Computed values

Ca1 In8 La3 (No. 160) by r²SCAN -> volume per atom 27.2 A^3/atom
ordered In0.6Ga0.4Te (No. 12), Sb-for-In substitution (Sb_In) (site 1 of 2), doped with 11.1% antimony by LDA -> N(E) within ~0.4 eV of EF 0.409 states/eV per atom
Ge1 Ir6 Zn5 (No. 65) by r²SCAN -> volume per atom 13.6 A^3/atom
Sc1 Se1 Zr1 (No. 129), (100) facet, d_slab = 11.3 Å by r²SCAN -> E_surf 1.33 J m⁻²
Ag1 Cu5 (No. 65), (010) facet, d_slab = 21.9 Å by LDA -> workfunction 4.64 eV
F4 Pd1 (No. 43), O-for-F substitution (O_F) (1-fold site), doped with 12.5% oxygen by GGA-PBEsol -> net magnetic moment of the simulation cell (spin only) 1 Bohr magnetons, largest atomic spin magnetic moment 0.804 Bohr magnetons
Nb5 Tl1 (No. 65) by GGA-PBEsol -> N(E) within ~0.4 eV of EF 0.822 states/eV per atom, max. Γ phonon freq. (computed cell) 230.1 cm-1
PdAl (P213), Si substituting for Al, 1 in 16 by PET-MAD-S 1.6 (machine-learned potential) -> substitutional energy 0.65 eV
Ac1 At3 (No. 176) by r2SCAN+SOC -> hole effective mass (harmonic mean over directions) 0.410 mₑ
ordered Ta0.25Nb0.75O2 (No. 71), (001) facet, d_slab = 3.5 Å by GGA-PBEsol -> workfunction 5.47 eV
CaSnO3 (R-3), (10-11) surface, 9.1 Å film by LDA -> valence band maximum below the vacuum level 5.35 eV [experimental value: CaSnO3 (Pnma): ionisation energy 8.207 eV (film, 17 nm, in situ UPS)]
Co1 Pd1 Ti1 Zr1 (No. 99), (110) facet, d_slab = 6.3 Å by LDA -> workfunction 3.64 eV
Cd3 Mg1 O6 Zn2 (No. 6), neutral missing Cd atom (v_Cd) (site 3 of 3), relative to the pure elements, supercell of 24 atoms by LDA (remark: doubtful: it includes the strain energy of another functional's geometry) -> defect formation energy 5.48 eV
Ga4 Pt1 Rh1 (No. 123) by LDA -> N(E) within ~0.4 eV of EF 0.451 states/eV per atom
Ti1 V1 W1 (No. 129), (100) facet, d_slab = 10.8 Å by MVS -> N(E) within ~0.2 eV of EF 1.124 states/eV per atom
Fe5 Mn3 (No. 166), (11-20) facet, d_slab = 4.8 Å by GGA-PBEsol (remark: doubtful: the cells may be in different spin or electronic states, so their differences needn't come from the stated change) -> net magnetic moment μ 1.75 μB/atom
ordered GaP0.25As0.75 (No. 6), Se-for-As substitution (Se_As) (site 5 of 6), substitution level 1/12 by HSE (remark: doubtful: it includes the strain energy of another functional's geometry) -> substitutional energy 0.81 eV
Eu1 P1 Pd1 (No. 194), (11-20) facet, d_slab = 8.2 Å by HSE (remark: doubtful: it includes the strain energy of another functional's geometry) -> E_surf 1.18 J m⁻²
γ-Nb4N3 (I4/mmm), Y substituting for Nb (5-fold site), 1 in 20 by PBEsol+DMFT -> largest long-lived d-shell local moment in the paramagnetic state 0.094 Bohr magnetons, largest instantaneous d-shell magnetic moment 1.637 Bohr magnetons
Ca4 Ir1 (No. 221), neutral missing Ir atom (v_Ir), supercell size: 40 atoms, chemical potential limit: Ca-rich by r²SCAN (remark: doubtful) -> defect formation energy -0.46 eV
C1 Fe2 Mn1 Sc1 (No. 123) by HSE -> N(E) within ~0.4 eV of EF 0.344 states/eV per atom, spin polarization around the Fermi energy -15.21 %, largest atomic spin magnetic moment 3.137 Bohr magnetons
ordered Ta1.5Nb0.5VC3 (No. 99), Hf-for-vanadium substitution (Hf_V) (site 1 of 2), substitution level 1/8 by GGA-PBEsol -> N(E) within ~0.4 eV of EF 0.396 states/eV per atom
B2 MnPd, Re-for-Mn substitution (Re_Mn), substitution level 1/16 by optB88-vdW (remark: doubtful) -> net magnetic moment of the simulation cell (spin only) 1.457 Bohr magnetons
Al1 In6 P5 Sb2 (No. 1), Ge-for-Sb substitution (Ge_Sb) (site 1 of 2), substitution level 1/4 by LDA (remark: doubtful) -> net magnetic moment of the simulation cell (spin only) 0.216 Bohr magnetons, largest atomic spin magnetic moment 0.079 Bohr magnetons
Al2 Ta1 Zn1 (No. 123), Sn-for-Ta substitution (Sn_Ta), substitution level 1/8 by OFR2 -> N(E) within ~0.4 eV of EF 0.398 states/eV per atom
Nb2 Si4 Ti1 W1 (No. 25), Mo-for-W substitution (Mo_W), substitution level 1/4 by HSE12s -> N(E) within ~0.4 eV of EF 0.370 states/eV per atom
Si3 Y1 (No. 139), Ta-for-Y substitution (Ta_Y) (site 1 of 2), substitution level 1/8 by GGA-PBEsol -> substitutional energy 2.23 eV
Ta3WS7Se (Cm), I substituting for S (site 6 of 7), 1 in 21 by HSE -> N(E) within ~0.4 eV of EF 0.406 states/eV per atom
Ag1 Cu3 Mo2 Pd10 (No. 38) by GGA-PBEsol (remark: doubtful: it relaxed to a cell whose proportions differ from the given one's by over 8%) -> volume per atom 14.1 A^3/atom
Co1 Ir1 Si4 (No. 123), Au-for-Ir substitution (Au_Ir), substitution level 1/4 by SevenNet-0 (machine-learned potential) -> substitutional energy 1.65 eV
Be1 Cd1 Mg4 S3 Te3 (No. 8) by r²SCAN -> mass per unit volume 3.683 g/cm^3, average nearest-neighbor distance ⟨dNN⟩ 2.439 angstrom, lattice constant a 15.86 angstrom, lattice parameter b 4.248 angstrom, c lattice constant 9.651 angstrom, interaxial angle β in the conventional cell 104.6 degrees
Hf1 Mn2 P2, thin film exposing the (100) face, ~8 Å thick, indexed on the ordered crystal's axes, outermost Mn replaced by Cr by PBEsol+DMFT -> computed bandgap energy 0.00 eV